Computed values

compound	space group	functional	elastic stiffness c12 [GPa]	elastic stiffness c44 [GPa]	maximum local spin moment [Bohr magnetons]	observed
Ni	Fm-3m	PBEsol	191.3	153.1	0.701	C12 = 152 GPa (single crystal, 293 K, adiabatic), C44 = 124.7 GPa (fcc), ordered moment = 0.6 μB (for Ni, reduced to saturation at 0 K)